{"compound": "In3GaTeSe3", "space_group": "R3m, rhombohedral", "system": "Zn incorporated on the Ga sublattice, site fraction 1/4", "method": "HSE06+D3(BJ)", "calculated largest gap near EF [eV]": 0.629, "calculated gap between the highest occupied and lowest unoccupied levels [eV]": 0.000}
{"compound": "In5AlAs3Sb3", "space_group": "Pm, monoclinic", "system": "Zn incorporated on the In sublattice (site 4 of 5), site fraction 1/10", "method": "HSE06 hybrid DFT", "calculated largest gap near EF [eV]": 0.344, "calculated gap between the highest occupied and lowest unoccupied levels [eV]": 0.000}
{"compound": "barium magnesium iron hydride BaMg2FeH8", "space_group": "P-3m1, trigonal", "system": "neutral O at an interstitial site, supercell size: 36 atoms", "method": "HSE06 hybrid DFT", "calculated largest gap near EF [eV]": 3.684, "calculated gap between the highest occupied and lowest unoccupied levels [eV]": 3.684}
{"compound": "AgHgSI", "space_group": "P212121, orthorhombic", "method": "HSE06 hybrid DFT", "calculated largest gap near EF [eV]": 2.552, "calculated gap between the highest occupied and lowest unoccupied levels [eV]": 2.552}
{"compound": "potassium gold manganese bromide K2AuMnBr6", "space_group": "P-1, triclinic", "system": "Pb incorporated on the K sublattice, site fraction 1/6", "method": "r2SCAN meta-GGA", "calculated largest gap near EF [eV]": 1.391, "calculated gap between the highest occupied and lowest unoccupied levels [eV]": 0.000}
{"compound": "ScRhZn4 intermetallic", "space_group": "F-43m, cubic", "method": "optB88-vdW", "calculated largest gap near EF [eV]": 0.408, "calculated gap between the highest occupied and lowest unoccupied levels [eV]": 0.408}
{"compound": "Cd3HgZn2Te6", "space_group": "Pm", "method": "TPSS", "calculated largest gap near EF [eV]": 0.593, "calculated gap between the highest occupied and lowest unoccupied levels [eV]": 0.593}
{"compound": "calcium magnesium aluminum nitride CaMg2Al2N4", "space_group": "Cm, monoclinic", "system": "neutral Ca-on-Mg antisite defect (4-fold site), supercell size: 27 atoms", "method": "HSE06 hybrid DFT", "calculated largest gap near EF [eV]": 3.421, "calculated gap between the highest occupied and lowest unoccupied levels [eV]": 3.421}
{"compound": "Sr2GeSe4", "space_group": "Ama2, orthorhombic", "system": "I incorporated on the Se sublattice (3-fold site), site fraction 1/16", "method": "HSE06 hybrid DFT", "calculated largest gap near EF [eV]": 1.276, "calculated gap between the highest occupied and lowest unoccupied levels [eV]": 0.843, "total magnetic moment per cell [Bohr magnetons]": 1, "maximum local spin moment [Bohr magnetons]": 0.228, "observed": "undoped Sr2GeSe4 (Ama2): band gap 2.0 eV (optical)"}
{"compound": "high-pressure δ-V2O5", "system": "Pb incorporated on the vanadium sublattice, site fraction 1/8", "method": "DFT (PBEsol)", "calculated largest gap near EF [eV]": 1.640, "calculated gap between the highest occupied and lowest unoccupied levels [eV]": 0.000, "observed": "undoped V2O5 (orthorhombic layered (Pmmn)): optical gap 2.3 eV (single crystal, 300 K, transmission EELS)"}
{"compound": "SrUO4", "space_group": "R-3m", "system": "N substituting for O (10-fold site), 1 in 16", "method": "HSE06 hybrid DFT", "remark": "doubtful", "calculated largest gap near EF [eV]": 1.788}
{"compound": "CdNiC2O6", "space_group": "R-3, rhombohedral", "system": "neutral vacant Cd site, supercell size: 40 atoms", "method": "HSE06 hybrid DFT", "calculated largest gap near EF [eV]": 3.595, "calculated gap between the highest occupied and lowest unoccupied levels [eV]": 0.028, "total magnetic moment per cell [Bohr magnetons]": 6, "maximum local spin moment [Bohr magnetons]": 1.759}
{"compound": "AlSeAt", "space_group": "C2/m, monoclinic", "system": "neutral Al-on-Se antisite defect, supercell size: 36 atoms", "method": "HSE06+D3(BJ)", "remark": "doubtful", "calculated largest gap near EF [eV]": 1.067, "calculated gap between the highest occupied and lowest unoccupied levels [eV]": 1.067}
{"compound": "Sn3GeS2Se6", "space_group": "P3m1, trigonal", "system": "neutral S-on-Se antisite defect (site 2 of 6), supercell size: 36 atoms", "method": "HSE06+D3(BJ)", "calculated largest gap near EF [eV]": 0.687, "calculated gap between the highest occupied and lowest unoccupied levels [eV]": 0.687}
{"compound": "indium aluminum arsenide InAl3As4", "space_group": "P-4m2, tetragonal", "method": "WC", "calculated largest gap near EF [eV]": 0.936, "calculated gap between the highest occupied and lowest unoccupied levels [eV]": 0.936}
{"compound": "Mg2Zn3SSe4", "space_group": "R3m, rhombohedral", "system": "neutral vacant Mg site (site 2 of 2), supercell size: 40 atoms", "method": "DD-r2SCANH", "calculated largest gap near EF [eV]": 2.031, "calculated gap between the highest occupied and lowest unoccupied levels [eV]": 0.428, "total magnetic moment per cell [Bohr magnetons]": 2, "maximum local spin moment [Bohr magnetons]": 0.360}
{"compound": "lutetium vanadium oxide LuVO4", "space_group": "C2/c, monoclinic", "system": "Se incorporated on the vanadium sublattice, site fraction 1/4", "method": "r2SCAN0", "calculated largest gap near EF [eV]": 3.233, "calculated gap between the highest occupied and lowest unoccupied levels [eV]": 3.233, "total magnetic moment per cell [Bohr magnetons]": 1, "maximum local spin moment [Bohr magnetons]": 0.278, "observed": "undoped LuVO4 (I41/amd): band gap 3.79 eV (normal-incidence reflectance maximum)"}
{"compound": "magnesium titanium oxide Mg2TiO4", "space_group": "P4122, tetragonal", "system": "Au incorporated on the Mg sublattice (4-fold site), site fraction 1/8", "method": "mBJ", "calculated largest gap near EF [eV]": 1.896, "calculated gap between the highest occupied and lowest unoccupied levels [eV]": 0.886}
{"compound": "RbPO3", "space_group": "P21/c, monoclinic", "system": "Cs incorporated on the Rb sublattice, site fraction 1/8", "method": "DFT-LDA", "calculated largest gap near EF [eV]": 4.954, "calculated gap between the highest occupied and lowest unoccupied levels [eV]": 4.954}
{"compound": "chalcopyrite ZnSiP2", "space_group": "I-42d, tetragonal", "system": "Se incorporated on the Si sublattice, site fraction 1/8", "method": "HSE06 hybrid DFT", "calculated largest gap near EF [eV]": 0.615, "calculated gap between the highest occupied and lowest unoccupied levels [eV]": 0.615, "observed": "undoped ZnSiP2 (chalcopyrite, I-42d): band gap 2.1 eV"}
{"compound": "CdGePAs", "space_group": "Cc, monoclinic", "system": "S incorporated on the P sublattice, site fraction 1/8", "method": "r2SCAN+D3(BJ)-ATM", "calculated largest gap near EF [eV]": 0.484, "calculated gap between the highest occupied and lowest unoccupied levels [eV]": 0.000}
{"compound": "barium magnesium oxide BaMg2O3", "space_group": "Immm, orthorhombic", "system": "Br incorporated on the O sublattice (6-fold site), doped with 3.7% bromine", "method": "HSE06 hybrid DFT", "calculated largest gap near EF [eV]": 4.555, "calculated gap between the highest occupied and lowest unoccupied levels [eV]": 0.000}
{"compound": "Pb6SSe3Te2", "space_group": "C2/m", "method": "r2SCAN meta-GGA", "calculated largest gap near EF [eV]": 0.756, "calculated gap between the highest occupied and lowest unoccupied levels [eV]": 0.756}
{"compound": "magnesium oxide MgO", "space_group": "Fm-3m, cubic", "system": "vanadium incorporated on the Mg sublattice, site fraction 1/27", "method": "HSE06 hybrid DFT", "calculated largest gap near EF [eV]": 3.273, "calculated gap between the highest occupied and lowest unoccupied levels [eV]": 3.273, "total magnetic moment per cell [Bohr magnetons]": 3, "maximum local spin moment [Bohr magnetons]": 2.383, "observed": "undoped MgO (Fm-3m): band gap 7.8 eV"}
{"compound": "indium gallium aluminum selenide InGa3Al4Se8", "space_group": "P3m1, trigonal", "method": "M05", "calculated largest gap near EF [eV]": 2.361, "calculated gap between the highest occupied and lowest unoccupied levels [eV]": 2.361}
{"compound": "wurtzite AlN", "space_group": "P63mc, hexagonal", "system": "Ag incorporated on the Al sublattice, site fraction 1/36", "method": "HSE06 hybrid DFT", "remark": "doubtful: the run may have ended in a false, metastable or unconverged electronic or spin state", "calculated largest gap near EF [eV]": 3.366, "calculated gap between the highest occupied and lowest unoccupied levels [eV]": 0.000, "observed": "undoped AlN (P63mc): band gap 6.02 eV"}
{"compound": "stannite Cu2ZnSnS4", "method": "DFT (PBEsol)", "remark": "doubtful", "calculated largest gap near EF [eV]": 0.215}
{"compound": "α-Y2Si2O7", "system": "neutral vacant O site (site 2 of 14), supercell size: 44 atoms", "method": "PBE0", "calculated largest gap near EF [eV]": 4.792, "calculated gap between the highest occupied and lowest unoccupied levels [eV]": 4.792}
{"compound": "sodium ruthenium hydride Na4RuH6", "space_group": "R-3c, rhombohedral", "system": "Mn incorporated on the Ru sublattice, site fraction 1/4", "method": "DD-PBE0", "remark": "doubtful: the run may have ended in a false, metastable or unconverged electronic or spin state", "calculated largest gap near EF [eV]": 2.567, "calculated gap between the highest occupied and lowest unoccupied levels [eV]": 0.000}
{"compound": "Cs3GaF6", "space_group": "R-3", "method": "SCAN+rVV10", "calculated largest gap near EF [eV]": 6.674, "calculated gap between the highest occupied and lowest unoccupied levels [eV]": 6.674}
{"compound": "Sn2Si4C5Ge", "space_group": "P2, monoclinic", "method": "mBJ", "calculated largest gap near EF [eV]": 0.653, "calculated gap between the highest occupied and lowest unoccupied levels [eV]": 0.653}
{"compound": "gallium sulfide Ga2S3", "space_group": "I41md, tetragonal", "method": "DFT-LDA", "calculated largest gap near EF [eV]": 2.367, "calculated gap between the highest occupied and lowest unoccupied levels [eV]": 2.367, "observed": "Ga2S3 (monoclinic, Cc): band gap 3.05 eV (single crystal, 300 K, thermoreflectance)"}